1. monoclinic Cd5PbS6 (space group C2/m): PET-OMat-S (machine-learned potential) shear modulus (Hill average) 29.40 GPa, Young's modulus (Hill average) 76.02 GPa, highest zone-centre vibration of the computed cell 253.4 cm⁻¹, energy of mixing from PbS and CdS in the Fm-3m structure 8.513 meV/atom, Poisson's ratio (Hill average) 0.293, longitudinal speed of sound in a polycrystal 4.063 km/s
2. purple gold (AuAl2), Rh atom occupying an Al lattice site (Rh(Al)), 1 in 32: r²SCAN+SOC (remark: doubtful: it includes the strain energy of another functional's geometry) substitution energy 1.11 eV
3. Bi5SbSe2Te7 (space group P1), I substituting for Se (next to 6 Bi), 1 in 4: DFT (LDA) (remark: doubtful: it includes the strain energy of another functional's geometry) substitution energy 0.15 eV
4. orthorhombic La2IrPd (space group Amm2), (010) slab, 3.9 Å film: DFT-PBEsol density of states within about 0.2 eV of the Fermi level 0.776 states/eV per atom
5. rhombohedral Ga3B2NP4 (space group R3m), (11-20) slab, 3.4 Å film: HISS+SOC calculated smallest direct gap 3.024 eV
6. tetragonal ZnTe (space group P42/mnm), (100) slab, 11.1 Å film: DFT (r2SCAN) calculated band gap 2.18 eV; vs experimental value: bulk ZnTe (F-43m): band gap = 2.3 eV (300 K)
7. monoclinic MoRu7Co2 (space group Cm), neutral Co vacancy (V(Co)) (site 1 of 2), 30-atom cell, from the pure elements: optPBE-vdW (remark: doubtful: it includes the strain energy of another functional's geometry) formation energy 2.16 eV
8. tetragonal Ba2SrMg (space group P4mm), (110) slab, 12.0 Å film: DFT (r2SCAN) surface energy 0.37 J/m2
9. trigonal Hf3NbS8 (space group P-3m1), As atom occupying a S lattice site (As(S)) (site 3 of 4), 1 in 24: HSE06+D3(BJ) density of states within about 0.4 eV of the Fermi level 0.276 states/eV per atom
10. triclinic Al3In3PAs5 (space group P1): DFT (r2SCAN) formation energy -0.50 eV/atom
11. rhombohedral CaZrO3 (space group R3c): rigid-ion Morse (force field) volume 13.3 Å³/atom; vs experimental value: CaZrO3 (Pm-3m): volume = 12.99 Å³/atom (diffraction)
12. BaAg2Zn2 (space group I4/mmm), (100) surface, 9.4 Å film: PET-MAD-S 1.6 (machine-learned potential) surface energy 0.67 J/m2